[DFT (PBEsol)] BiGaS3 [P21/m]: hole mass (harmonic mean over directions) = 1.402 m_e, shear modulus (Hill average) = 8.54 GPa, Young's modulus (Hill average) = 22.73 GPa, Poisson's ratio (Hill average) = 0.332, longitudinal speed of sound in a polycrystal = 2.633 km/s
[r2SCAN meta-GGA] ordered Mg0.25Cd0.75S [P3m1], +1.5% uniaxial strain along [0001]: volume = 25 Å³ per atom
[HSE06 hybrid DFT] FeO3Ti [R3c] (remark: doubtful): calculated band gap = 2.3 eV
[r2SCAN meta-GGA] ThCr2Si2-type GdIr2Si2, +2% biaxial strain in the (001) plane: net magnetic moment = 0.0 μB per atom
[HISS] AgHgMg2Zn2 [C2/m], +2.25% biaxial strain in the (001) plane (remark: doubtful): energy relative to the unstrained cell = 8.618 meV/atom
[EAM (force field)] Mo3Ta2Ti [P4/mmm]: elastic constant C44 = 99.53 GPa, Poisson's ratio (Hill average) = 0.316, longitudinal speed of sound in a polycrystal = 5.242 km/s, transverse speed of sound in a polycrystal = 2.721 km/s, elastic Debye temperature = 355.5 K
[DFT (PBEsol)] Br4LiNaSr [Cm]: shear modulus (Hill average) = 4.90 GPa, Young's modulus (Hill average) = 12.99 GPa, highest zone-centre vibration of the computed cell = 285.5 cm⁻¹, Poisson's ratio (Hill average) = 0.327, longitudinal speed of sound in a polycrystal = 2.368 km/s, transverse speed of sound in a polycrystal = 1.201 km/s
[DFT (PBEsol)] BiSbO4 [Cmc21] (remark: without LO-TO splitting): highest zone-center phonon frequency = 769 cm⁻¹ [observed: BiSbO4 (C2/c): highest zone-centre phonon = 783 cm⁻¹ (powder, Raman)]
[DFT-LDA] AlAs4NSb4 [I-4], -0.5% uniaxial strain along [110]: density of states within about 0.2 eV of the Fermi level = 0.151 states/eV per atom
[r2SCAN+rVV10] trigonal selenium [P3121], +4.5% biaxial strain in the (0001) plane, other dimensions held: energy relative to the unstrained cell = 7.685 meV/atom, mean in-plane stress, positive in tension = 1.003 GPa
[HSE06 hybrid DFT] KCaSb [P4/nmm]: onset of strong absorption (10 per μm) = 2.585 eV, reflectance at 589 nm = 22.92 %, refractive index at 589 nm = 2.837, extinction coefficient at 589 nm = 0.000, refractive index at 193 nm = 0.892, extinction coefficient at 193 nm = 1.532
[GFN1-xTB (tight binding)] As3Ga5PSb [Imm2]: volume = 25 Å³ per atom